First-principles data

Formula	Symmetry	measured	Theory	Remark	Top optical phonon [cm-1]
elpasolite cesium sodium iron chloride	-	highest zone-centre phonon 299.7 cm⁻¹ (single crystal, 110 K, polarised Raman scattering)	DFT-LDA	without LO-TO splitting	300
rutile magnesium difluoride	#136	highest zone-centre phonon 515 cm⁻¹ (polarized Raman scattering at room temperature)	rev-vdW-DF2	without LO-TO splitting	500
wolframite nickel(II) tungstate	-	highest zone-centre phonon 891 cm⁻¹ (wolframite, monoclinic, powder, Raman)	revTPSS	without LO-TO splitting	841
monoclinic GdK3F6	#14	-	r2SCAN+D4	without LO-TO splitting	461
tetragonal dodecacalcium hepta-aluminate	#82	-	HSE06+D3	without LO-TO splitting	954
Ta4AlC3	P63/mmc	highest zone-centre phonon 685 cm⁻¹ (α, highest Raman-active mode, E1g, Raman spectroscopy)	revPBE	without LO-TO splitting	696
cubic cobalt triantimonide	#204	highest zone-centre phonon 275 cm⁻¹ (skutterudite, highest infrared-active F_u mode, far-infrared spectroscopy)	HSEsol	without LO-TO splitting	293
indium(III) nitride	-	InN (F-43m): highest zone-centre phonon 457 cm⁻¹ (film, Raman scattering)	PET-OMat, harmonic, on a structure that the potential relaxed and DFT didn't	without LO-TO splitting	537
9R-BaRuO3	R-3m	highest zone-centre phonon 625 cm⁻¹ (9-layer polytype, single crystal, 300 K, Raman scattering)	BEEF-vdW	without LO-TO splitting	606
bismoclite (bismuthyl chloride)	-	-	r2SCAN+D3	without LO-TO splitting	488
perovskite YTiO3	Pnma	highest zone-centre phonon 650 cm⁻¹ (single crystal, 80 K, polarized Raman scattering)	revPBE+D3	without LO-TO splitting	536
BiCu3S3	P212121	BiCu3S3 (P212121): highest zone-centre phonon 331 cm⁻¹ (film, Raman)	revTPSS	it relaxed far from the starting structure; without LO-TO splitting	353
RuO2	P42/mnm	highest zone-centre phonon 716 cm⁻¹ (rutile, single crystal, B2g, highest of Raman-active modes only, Raman scattering)	vdW-DF3-opt2	without LO-TO splitting	705
1T-VSe2	P-3m1	-	PBE+D3	without LO-TO splitting	355
monoclinic lithium trivanadate	#11	-	r2SCAN meta-GGA	without LO-TO splitting	1063
Mg2Si	Fm-3m	highest zone-centre phonon 266.9 cm⁻¹ (300 K, infrared-active TO mode)	SCAN	without LO-TO splitting	289